Calculated properties

| Formula | Space group | Case | experiment | Theory | Remark | Result |
|---|---|---|---|---|---|---|
| 4H-SnS$_{2}$ | P6$_{3}$mc | +5.4% shear strain between [0001] and [1-100] | unstrained SnS2 (4-layer polytype, P63mc): band gap = 2.22 eV (optical absorption) | r2SCAN+D3(BJ) | - | theoretical E$_{gap}$ 1.55 eV |
| RbAgO2 | C2/c | - | - | PBEsol | - | volume per atom 21.6 Å³ per atom |
| GaB$_{2}$NP$_{2}$ | P3m1 | - | - | LDA | - | E$_{form}$ -0.62 eV/atom |
| GaYH$_{6}$ | R$\bar{3}$m | +2% biaxial strain in the (0001) plane | - | PBEsol | without LO-TO splitting | ω$_{max}$(Γ) 1480 cm-1 |
| D022 InPd$_{3}$ | - | - | - | HSE06 | - | lowest zone-center optical phonon frequency (negative if imaginary) 133.0 cm-1 |
| Ag4ZrTe3S | Cm | on the lattice of Ag4TiTe3S | - | HSE06 | - | theoretical minimum direct band gap 2.527 eV |
| Ta2W2Cu | I4/mmm | - | - | HSE06 | - | lowest zone-center optical phonon frequency (negative if imaginary) 100.5 cm-1 |
| Mo$_{3}$B$_{4}$ | Immm | - | - | PET-OMat-S (machine-learned potential) | - | G$_{VRH}$ 154.6 GPa; E$_{VRH}$ 394.6 GPa; ν$_{H}$ 0.276; longitudinal wave velocity of the polycrystalline aggregate 7.854 km/s; polycrystalline transverse sound velocity 4.367 km/s; Debye temperature from elastic wave velocities 679.2 K |
| BaSb$_{2}$O$_{6}$ | P4/mmm | +2% biaxial strain in the (001) plane | - | r2SCAN | - | lowest zone-center optical phonon frequency (negative if imaginary) 118.3 cm-1 |
| Mo$_{2}$Ti$_{3}$ | R$\bar{3}$m | -1% biaxial strain in the (0001) plane | - | optB88-vdW | - | DOS within ~0.2 eV of E$_{F}$ 1.344 states/eV per atom; energy relative to the unstrained structure 2.958 meV/atom; half-trace of the in-plane stress tensor (compression negative) -2.791 GPa |
| MgLaNS | R3m | - | - | r2SCAN | - | volume per atom 18.3 Å³ per atom |
| Bi$_{2}$SnHg | I$\bar{4}$2d | - | - | HSE06 | - | DOS within ~0.4 eV of E$_{F}$ 0.135 states/eV per atom |
| MgCaSe2 | R3m | - | - | r2SCAN | - | mass density 3.016 g cm⁻³; average distance from each atom to its closest neighbor 2.636 Å; unit-cell parameter a 4.384 Å; cell length c 22.06 Å; Ca-site bond length averaged over the 4 nearest neighbours 2.794 Å |
| CrHf$_{4}$ | I4/m | on the lattice of Hf4W | - | MACE-MPA-0 (machine-learned potential) | - | lowest zone-center optical phonon frequency (negative if imaginary) 34.80 cm-1 |
| Cs<sub>2</sub>NaAsBr<sub>2</sub>Cl<sub>4</sub> | I4/mmm | - | - | r2SCAN-L | - | theoretical E$_{gap}$ 2.90 eV |
| CoZr$_{2}$Si$_{2}$ | C2/m | -0.8% uniaxial strain along [010] | - | PET-MAD-S 1.6 (machine-learned potential) | - | energy relative to the unstrained structure 0.508 meV/atom; stress along the uniaxial loading direction (positive for tension) -1.258 GPa |